1. D03 Mg₃La: DFT-PBEsol mean atomic volume 25.6 A^3/atom; vs experiment: volume = 26.29 Å³/atom (diffraction)
2. SnGeSi₄ (space group I4̄m2): DFT-PBEsol mean atomic volume 22.6 A^3/atom
3. half-Heusler NiTiSi: DFT-PBEsol mean atomic volume 14.0 A^3/atom; vs experiment: NiTiSi (Pnma): volume = 13.19 Å³/atom (diffraction)
4. InGaN2 (space group P-4m2), -2% biaxial strain in the (110) plane: SevenNet-l3i5+D3(BJ) (machine-learned potential) mean atomic volume 13.3 A^3/atom
5. Nb₂SC MAX phase: DFT-r2SCAN mean atomic volume 13.8 A^3/atom
6. antifluorite Na₂Se (space group Fm3̄m): rSCAN mean atomic volume 26.0 A^3/atom; vs experiment: volume = 26.31 Å³/atom (diffraction)
7. fcc Ir (space group Fm3̄m), -3% (001) biaxial strain: optB86b-vdW mean atomic volume 13.9 A^3/atom; vs experiment: unstrained Ir (Fm-3m): volume = 14.15 Å³/atom (diffraction)
8. ordered Si₀.₅Ge₀.₅ (space group P6̄m2): DFT-r2SCAN mean atomic volume 21.3 A^3/atom
9. ordered In₀.₅Al₀.₅P (space group P3m1): GFN1-xTB (tight binding) mean atomic volume 23.8 A^3/atom
10. B2 ScAg (space group Pm-3m): DFT-PBEsol mean atomic volume 19.3 A^3/atom; vs experiment: volume = 19.86 Å³/atom (diffraction)
11. rock-salt BaS (space group Fm-3m), -0.75% biaxial strain in the (111) plane: revPBE mean atomic volume 34.0 A^3/atom; vs experiment: unstrained BaS (Fm-3m): volume = 32.58 Å³/atom (diffraction)
12. B1 PbS: DFT-PBEsol mean atomic volume 25.7 A^3/atom; vs experiment: volume = 25.98 Å³/atom (200 K, diffraction)
13. ordered Cs₀.₂₅Na₀.₇₅Cl (space group Pm3̄m): DFT (LDA) mean atomic volume 27.5 A^3/atom
14. B3 AlAs, +1.5% [110] uniaxial strain: DFT (LDA) mean atomic volume 22.5 A^3/atom; vs experiment: unstrained AlAs (F-43m): volume = 22.67 Å³/atom (diffraction)
15. CuBr (space group P6₃mc): PET-OMAD-S (machine-learned potential) mean atomic volume 21.8 A^3/atom; vs experiment: volume = 23.77 Å³/atom (diffraction)
16. SrMg2Sb2 (space group P-3m1): DFT-PBE mean atomic volume 30.7 A^3/atom; vs experiment: volume = 29.96 Å³/atom (diffraction)
17. alpha-Zr (space group P63/mmc), at 2 GPa: optB86b-vdW mean atomic volume 22.4 A^3/atom; vs experiment: Zr (P63/mmc) at ambient pressure: volume = 23.28 Å³/atom (diffraction)
18. half-Heusler SnNiHf, at 4 GPa: DFT-PBEsol mean atomic volume 17.8 A^3/atom; vs experiment: SnNiHf (F-43m) at ambient pressure: volume = 18.76 Å³/atom (diffraction)
19. B2 RuSc: DFT (LDA) mean atomic volume 15.5 A^3/atom; vs experiment: volume = 16.43 Å³/atom (diffraction)
20. CuRh (space group Pmmn): DFT-r2SCAN mean atomic volume 12.8 A^3/atom
21. L12 Pd₃Ti, +1.6% [001] uniaxial strain: vdW-DF-cx mean atomic volume 14.6 A^3/atom; vs experiment: unstrained Pd3Ti (Pm-3m): volume = 13.94 Å³/atom (diffraction)
22. VNbB (space group P3m1): DFT-PBE mean atomic volume 13.2 A^3/atom
23. ordered Sc₀.₅Al₀.₅N (space group P3m1), +1.6% (0001) biaxial strain: SevenNet-l3i5 (machine-learned potential) mean atomic volume 12.7 A^3/atom
24. alpha-CsCl: AM05 mean atomic volume 35.2 A^3/atom; vs experiment: volume = 35.04 Å³/atom (diffraction)